* ZrNbC2 (P4/mmm), m/n superlattice, m = 1, n = 1: DFT-PBEsol average volume per atom 11.8 Å³ per atom
* ZnTe (F-43m), +0.8% biaxial strain in the (001) plane: revPBE average volume per atom 30.7 Å³ per atom; vs expt.: unstrained ZnTe (F-43m): volume = 28.08 Å³/atom (diffraction)
* Ag2InSn (P4/mmm): DFT-PBEsol average volume per atom 20.4 Å³ per atom
* AuCuGe2 (P-3m1): DFT-PBE average volume per atom 18.0 Å³ per atom
* ordered Ga0.5In0.5N (P3m1): DFT-r2SCAN average volume per atom 13.5 Å³ per atom
* Ir3RhAl4 (Im-3m): PET-OMAD-S (machine-learned potential) average volume per atom 13.3 Å³ per atom
* wurtzite Si0.5Ge0.5, (0001) biaxial strain, ε = +3.6%: DFT (LDA) average volume per atom 21.9 Å³ per atom
* rocksalt BaTe, +1.5% uniaxial deformation along [110]: DFT-PBEsol average volume per atom 42.2 Å³ per atom; vs expt.: unstrained BaTe (Fm-3m): volume = 42.62 Å³/atom (diffraction)
* TiTaWAl5 (P4/mmm): PET-OMAD-S (machine-learned potential) average volume per atom 15.7 Å³ per atom
* AgPt (P4/mmm): EAM (force field) average volume per atom 15.3 Å³ per atom
* NbRe (Cmme): DFT-PBEsol average volume per atom 15.9 Å³ per atom
* CdO (Fm-3m), (111) biaxial strain, ε = +1.5%: PBE+D3(BJ) average volume per atom 13.6 Å³ per atom; vs expt.: unstrained CdO (Fm-3m): volume = 12.94 Å³/atom (diffraction)
* fluorite-type LuH2 (Fm-3m): DFT-PBEsol average volume per atom 10.2 Å³ per atom; vs expt.: volume = 10.62 Å³/atom (diffraction)
* LaRh2B2C (I4/mmm): DFT-r2SCAN average volume per atom 13.0 Å³ per atom
* TaAgCuAl (P4mm): DFT-PBE average volume per atom 15.6 Å³ per atom
* YP (Fm-3m): DFT (LDA) average volume per atom 21.4 Å³ per atom; vs expt.: volume = 22.69 Å³/atom (diffraction)